{"formula": "hexagonal Na3Sb", "sg": "P63/mmc", "xc": "r²SCAN", "volume per atom [Å3/atom]": 29.1, "expt.": "volume = 29.48 Å³/atom (diffraction)"}
{"formula": "Co1 Mg1 O2", "sg": "No. 8", "case": "+1% equibiaxial strain in (100)", "xc": "GGA-PBE", "volume per atom [Å3/atom]": 12.0}